Al2Ti, (010) film, t ≈ 12 Å, outermost Al atoms replaced with Ru by GGA-PBE → E_vac − E_F 4.42 eV
rock-salt PbSe (space group Fm-3m), Cl substituting for Se, 1 in 16 by GGA-PBEsol → substitutional energy -0.28 eV
Ir3Ni2RuSi3 (space group P3m1, No. 156), Ag atom occupying an Ir lattice site (next to 3 Ni, 1 Ru and 6 Si), 1 of 12 replaced by LDA → density of states N(E) averaged over approximately E_F ± 0.4 eV 0.689 states/eV per atom
HfS2 (space group P63/mmc) by PBE+D3(BJ) → calculated energy gap 0.00 eV; vs experiment: HfS2 (1T layered, P-3m1): band gap 2.0 eV
O8Ti3W (space group Cmmm, No. 65), Bi atom occupying a Ti lattice site (site 1 of 2), 1 of 6 replaced by PBE+U → density of states N(E) averaged over approximately E_F ± 0.4 eV 0.209 states/eV per atom, spin polarisation in the vicinity of the Fermi level 49.30 %, net spin magnetic moment per cell 3.022 Bohr magnetons, maximum spin magnetic moment on a single atom 0.713 Bohr magnetons
Se3TeW2 (space group C2/m, No. 12), sheet, layer number N = 1 by rev-vdW-DF2 → average nearest-neighbor distance 2.574 Å, vertical distance between the top and bottom atoms 3.582 Å, cell length a 3.358 Å, cell length b 5.803 Å
MgO2Zn (space group P3m1, No. 156), neutral vacant Zn site (site 1 of 3), 48-atom supercell, elemental reference states by GGA-PBEsol → ΔE_f 5.31 eV
rhodium (Rh) by GGA-PBEsol → density of states N(E) averaged over approximately E_F ± 0.2 eV 1.281 states/eV per atom, average v_F 6.162 10⁵ m/s
Ge5Si2Sn (space group P3m1, No. 156) by rSCAN → density of states N(E) averaged over approximately E_F ± 0.4 eV 0.066 states/eV per atom
CGe2Si (space group P-4m2, No. 115) by GFN1-xTB (tight binding) → density of states N(E) averaged over approximately E_F ± 0.4 eV 0.129 states/eV per atom, energy relative to the composition-weighted average of Ge3C and Si3C in their P-4m2 forms 204.1 meV/atom
CaMnSi (space group P4/nmm, No. 129), Ga atom occupying a Si lattice site, 1 of 8 replaced by GGA-PBE → density of states N(E) averaged over approximately E_F ± 0.4 eV 0.750 states/eV per atom, spin polarisation in the vicinity of the Fermi level -21.61 %, net spin magnetic moment per cell 15.96 Bohr magnetons, maximum spin magnetic moment on a single atom 2.292 Bohr magnetons
Ga2AlSbAs2 (space group Imm2), (100) surface, 4.1 Å film by revTPSS (remark: doubtful: it includes the strain energy of another functional's geometry) → E_surf 0.49 J m⁻²